Simulation summary

Zr2GeN (space group P63/mmc); LDA; density of states within about 0.2 eV of the Fermi level: 0.434 states/eV per atom
Ba2O8I3Br (space group C2); GGA-PBEsol (remark: doubtful); mean electronic relative permittivity: 4.481; long-wavelength refractive index (mean over directions): 2.117
TiTaW2 (space group F-43m); GGA-PBEsol; elastic Debye temperature: 303.6 K
Pb2CdSe3 (space group C2/m); r²SCAN; density: 7.738 g/cm³; mean distance to the nearest neighbour: 2.918 Å; mean distance from Se to its 6 nearest neighbours: 3.015 Å
SrHfV2O8 (space group C2/m), +1.5% [001] uniaxial strain, lateral dimensions fixed; r²SCAN; static permittivity: 14.2
Ti4Zr (space group I4/m); HSE; calculated band gap: 0.00 eV
Fr2PI3Br2 (space group Cm); PET-MAD-S 1.6 (machine-learned potential); transverse speed of sound in a polycrystal: 1.136 km/s; elastic Debye temperature: 106.0 K
Sn2Si3 (space group Cm); vdW-DF-cx (remark: doubtful: it includes the strain energy of another functional's geometry); energy of formation: 0.12 eV per atom
cinnabar (HgS) (space group P3221), -0.8% biaxial strain in the (11-20) plane; rVV10; energy relative to the unstrained cell: 0.530 meV/atom; mean in-plane stress, positive in tension: -0.427 GPa
potassium lanthanum sulfide (space group R-3m), ε_[1-100] = -3%, uniaxial; SOGGA (remark: without LO-TO splitting); top optical phonon: 244 cm⁻¹
AlSiP (space group R3m), +0.75% biaxial strain in the (11-20) plane; PET-MAD-S 1.6 (machine-learned potential); energy relative to the unstrained cell: 1.261 meV/atom; mean in-plane stress, positive in tension: 1.302 GPa
MnP-type zirconium monotelluride; GGA-PBEsol; energy of formation: -0.95 eV per atom
SnSiS4 (space group I-4); optB88-vdW (remark: doubtful: it relaxed to a cell whose proportions differ from the given one's by over 8%); hole mass (harmonic mean over directions): 0.755 m_e
CaZnPH (space group R-3m); r²SCAN; lattice constant a: 4.005 Å; lattice constant c: 28.64 Å; density: 3.442 g/cm³; mean distance to the nearest neighbour: 2.125 Å
Li2InAlSe2S2 (space group C2); r²SCAN; volume: 22.7 Å³ per atom
diindium pentatelluride (space group I4/m); r²SCAN; lattice constant a: 8.248 Å; lattice constant c: 7.426 Å; density: 5.704 g/cm³; mean distance to the nearest neighbour: 2.865 Å
Ba2MoO4 (space group I4/mmm); GGA-PBEsol; lowest optical phonon at the zone centre (negative if imaginary): 93.02 cm⁻¹
L10 NiPd (space group P4/mmm); LDA (VWN); density of states within about 0.2 eV of the Fermi level: 1.730 states/eV per atom; mean Fermi velocity: 2.691 10⁵ m/s; spin polarisation near the Fermi level: -72.41 %; largest spin moment on one atom: 0.754 μB
AcY2Tl3Te6 (space group C2/m); SOGGA11-X; calculated band gap: 2.83 eV
TiHfNbIr (space group F-43m); r²SCAN; energy of formation: -0.50 eV per atom
ZnGa4P4S (space group R3m); PET-OMAD-S (machine-learned potential) (remark: without LO-TO splitting); top optical phonon: 370 cm⁻¹
Y2AlInCl8 (space group P-1); rVV10; lowest optical phonon at the zone centre (negative if imaginary): -61.49 cm⁻¹
V3Al (space group Cmmm); PBEsol+DMFT; calculated band gap: 0.00 eV [expt.: V3Al (A15, Pm-3n): band gap = 0 eV (a metal, no gap)]
Zr2NbN (space group P63/mmc); HSE; calculated band gap: 0.00 eV
CuAuIn2 (space group P4/mmm), external pressure of 10 GPa; r2SCAN+SOC; density of states within about 0.2 eV of the Fermi level: 0.265 states/eV per atom
Au2CuPd2Sn (space group R3m); GGA-PBEsol; energy of formation: -0.11 eV per atom
hexagonal zinc telluride (space group P63mc), (0001) biaxial strain, ε∥ = +2.4%, ε⊥ = 0; evGW0@r2SCAN; calculated smallest direct gap: 2.328 eV [expt.: ZnTe (P63mc): band gap = 2.3 eV (nanostructure, micro-photoluminescence of single nanowires at room temperature)]
high-pressure rhombohedral KO3Cl; MGGAC; calculated smallest direct gap: 6.144 eV [expt.: KO3Cl (P21/m): band gap = 8.0 eV (reflection and photoemission yield spectra)]
Y2LaInO (space group P4/mmm); HSE; density of states within about 0.2 eV of the Fermi level: 0.568 states/eV per atom
cubic BaFeO3 (space group Pm-3m); rVV10+U; lowest optical phonon at the zone centre (negative if imaginary): 146.5 cm⁻¹
2H-zinc sulfide, -1% biaxial strain parallel to (10-10); vdW-DF-cx; energy relative to the unstrained cell: 1.724 meV/atom; mean in-plane stress, positive in tension: -1.217 GPa
VCo (space group Pm-3m); optB86b-vdW; net moment: 0.92 μB per atom